trigonal ordered Hg0.5Zn0.5Se in P3m1
functional: PBE
remark: without LO-TO splitting
maximum zone-center phonon frequency (no LO-TO splitting): 195 1/cm

C40 CrSi2 in P6222
functional: r2SCAN
remark: without LO-TO splitting
maximum zone-center phonon frequency (no LO-TO splitting): 491 1/cm
experimental value: highest zone-centre phonon = 456 cm⁻¹ (the highest Raman-active mode, at 295 K, by Raman spectroscopy, on a single crystal)

monoclinic ordered Hg0.5Zn0.5S in Cm
functional: PET-OMAD-S (machine-learned potential)
remark: without LO-TO splitting
maximum zone-center phonon frequency (no LO-TO splitting): 326 1/cm

β-GaS in P63/mmc, -2.25% biaxial strain in the (0001) plane, other dimensions held
functional: PBE+D3(BJ)
remark: without LO-TO splitting
maximum zone-center phonon frequency (no LO-TO splitting): 375 1/cm
experimental value: unstrained GaS (layered hexagonal, P63/mmc): highest zone-centre phonon = 359 cm⁻¹ (Raman spectroscopy)

chalcopyrite ZnGeAs2
functional: PBE
remark: without LO-TO splitting
maximum zone-center phonon frequency (no LO-TO splitting): 256 1/cm
experimental value: highest zone-centre phonon = 276 cm⁻¹ (room-temperature micro-Raman)

4H-Ge in P63/mmc, +1.5% biaxial strain in the (0001) plane
functional: GFN1-xTB (tight binding)
remark: without LO-TO splitting
maximum zone-center phonon frequency (no LO-TO splitting): 215 1/cm
experimental value: unstrained Ge (diamond, Fd-3m): highest zone-centre phonon = 300.6 cm⁻¹ (Raman)

rhombohedral GaP in R-3m
functional: LDA
remark: without LO-TO splitting
maximum zone-center phonon frequency (no LO-TO splitting): 462 1/cm
experimental value: GaP (zinc blende, F-43m): highest zone-centre phonon = 367.3 cm⁻¹ (300 K, Raman scattering)

hexagonal AlN in P63/mmc, -0.75% uniaxial strain along [11-20]
functional: PBE
remark: without LO-TO splitting
maximum zone-center phonon frequency (no LO-TO splitting): 777 1/cm
experimental value: AlN (F-43m): highest zone-centre phonon = 646 cm⁻¹ (film, infrared spectroscopic ellipsometry)